First-principles data

PET-OMat-S (machine-learned potential) predicts that RuNiAl2 [P4/mmm] (-3% biaxial strain in the (001) plane) has a volume per atom of 12.4 Å³/atom. PBEsol predicts that Fe₃NiB₂ [Cmcm, #63] has a volume per atom of 8.6 Å³/atom. PBE+D3(BJ) predicts that Sn2SSe3 [P3m1] has a volume per atom of 24.8 Å³/atom. SevenNet-0 (machine-learned potential) gives CrZrCN [R3m, #160] ((0001) biaxial strain, ε = -1%) (remark: not the ground state) a volume per atom of 10.6 Å³/atom. PBE predicts that HfGeTi₂O₈ [P2, #3] has a volume per atom of 12.2 Å³/atom. PET-OMAD-S+D3(BJ) (machine-learned potential) gives GeSi₂O₆ [C222, #21] ([001] axis strained uniaxially by +3%) a volume per atom of 14.6 Å³/atom. vdW-DF-C09 predicts that LaTi₂SbO₆ [Cm, #8] has a volume per atom of 12.2 Å³/atom. PET-MAD-S 1.6 (machine-learned potential) gives anatase-type ZrO₂ ([001] axis strained uniaxially by -0.5%) a volume per atom of 14.4 Å³/atom. Experiment gives unstrained ZrO2 (P21/c) a volume of 11.72 Å³/atom (diffraction). PBE gives Al₄NP₂As [R3m, #160] a volume per atom of 19.0 Å³/atom. PBEsol predicts that Rb₂AgPO₄ [P2₁/m, #11] (at 9 GPa) has a volume per atom of 14.3 Å³/atom. PBEsol gives TaVMoO₈ [Cm, #8] a volume per atom of 13.2 Å³/atom. r2SCAN predicts that Ge₂Si [P3m1, #156] ([112̄0] axis strained uniaxially by +1%) has a volume per atom of 21.9 Å³/atom. MACE-MPA-0 (machine-learned potential) gives ZrAu₄ [Pnma, #62] a volume per atom of 18.5 Å³/atom. revPBE gives tetragonal WSi2 [I4/mmm] a volume per atom of 13.8 Å³/atom. In the lab, WSi2 (I4/mmm) shows a volume of 13.48 Å³/atom (diffraction). LDA gives CoSi [P6₃/mmc, #194] (initial structure: wurtzite) a volume per atom of 14.1 Å³/atom. vdW-DF2 predicts that RuCuAl [F-43m] (+1.5% biaxial strain in the (111) plane) has a volume per atom of 16.7 Å³/atom. EAM (force field) predicts that TiTaWMo [Cmm2, #35] ((010) biaxial strain, ε = +1.6%) has a volume per atom of 17.0 Å³/atom. optB88-vdW predicts that Pb2SSe [R-3m] has a volume per atom of 29.1 Å³/atom. MEAM (force field) gives hcp Rh [P6₃/mmc, #194] (at 4.5 GPa) a volume per atom of 13.5 Å³/atom. In experiments on Rh (Fm-3m) at ambient pressure, the volume is 13.75 Å³/atom (diffraction). SevenNet-l3i5 (machine-learned potential) predicts that NbRu₂Al [Fm3̄m, #225] has a volume per atom of 15.0 Å³/atom. Measurements on it find a volume of 14.43 Å³/atom (diffraction). PBE+D3(BJ) gives CuAlI₄ [P2/m, #10] (at 1.5 GPa) a volume per atom of 28.6 Å³/atom. r2SCAN predicts that Ni₃B [Pnma, #62] ([010] axis strained uniaxially by +2.4%) has a volume per atom of 9.2 Å³/atom. Experimentally, unstrained Ni3B (Pnma) has a volume of 9.48 Å³/atom (293 K, diffraction). PBEsol gives Hf₃SnO₈ [I4̄2m, #121] a volume per atom of 11.0 Å³/atom. PBEsol gives Zr3Si3N8 [R-3m] a volume per atom of 10.8 Å³/atom.